compound	space group	theory	remark	average volume per atom [A^3/atom]	experiment
BaCoRhGe2	I-4m2, tetragonal	r2SCAN meta-GGA	-	20.6	-
InAlGaBP4	Pm, monoclinic	SevenNet-l3i5 (machine-learned potential)	-	19.4	-
MgIrRhAl	F-43m, cubic	DFT (PBEsol)	-	13.8	-
CrNi5	Amm2, orthorhombic	MACE-MPA-0 (machine-learned potential)	-	11.0	-
Mg3Hg2STe4	Cm, monoclinic	DFT (PBEsol)	-	31.6	-
TiPtAu	P4/nmm, tetragonal	r2SCAN+rVV10	-	16.0	-
CaLaZn	I4mm, tetragonal	DFT (PBEsol)	-	29.0	-
Mg4Sc5Al	P4/mmm, tetragonal	r2SCAN meta-GGA	-	22.4	-
Rh2NiInC	P4/mmm, tetragonal	r2SCAN meta-GGA	-	12.9	-
AlIn2GaSe2S2	Cm, monoclinic	rev-vdW-DF2	-	23.9	-
L12 Pt3Ag	-	r2SCAN meta-GGA	-	15.6	volume = 14.83 Å³/atom (diffraction)
Sr2FeO3	Immm, orthorhombic	DFT (PBEsol)	doubtful	14.1	-
double perovskite Sr2InReO6	-	DFT (PBEsol)	-	13.1	-
In2TeSe	P6_3mc, hexagonal	HSE06+D3	-	33.4	-
Ca4Ag4BiSb3	Pm, monoclinic	r2SCAN+D3(BJ)-ATM	-	24.9	-
MoNi4	C2/m, monoclinic	r2SCAN meta-GGA	-	11.7	MoNi4 (I4/m): volume = 11.66 Å³/atom (diffraction)
BaH2TeO2F4	Pmn2_1, orthorhombic	HSE06 hybrid DFT	-	14.0	-
Ru4RhNi	P3m1, trigonal	PET-OMat-S (machine-learned potential)	-	13.4	-
Cu3AuIn5Sn3	Cm, monoclinic	HSE06 hybrid DFT	-	22.3	-
Ta2VC2	R-3m, rhombohedral	PET-OMAD-S (machine-learned potential)	-	11.7	-
Ta2Pd3	I4/mmm, tetragonal	DFT (PBEsol)	-	15.6	-
BeZnSiGeAs4	I-4, tetragonal	HSE06 hybrid DFT	-	20.7	-
NbSn2Se3S3	Cm, monoclinic	rVV10	-	25.1	-
MnCo	Pmma	r2SCAN meta-GGA	-	10.1	-
NbWS3Se	P1, triclinic	r2SCAN+D3(BJ)	-	19.2	-
CsRb2K2LiBi2	R-3m	TPSS	-	43.8	-
MgCd3Ga5	Fmm2, orthorhombic	HSE06 hybrid DFT	-	20.0	-
WIr2Ga	P4/mmm, tetragonal	DFT (PBEsol)	-	14.2	-
YInS3	Cm, monoclinic	PET-MAD-S 1.6+D3(BJ) (machine-learned potential)	-	25.5	-
Fe5Pd	P2/m	r2SCAN meta-GGA	-	12.5	-
Ga2Sn2Bi	P4/mbm, tetragonal	r2SCAN meta-GGA	-	25.1	-
Zr2Ti2C3N	R-3m, rhombohedral	r2SCAN meta-GGA	-	11.5	-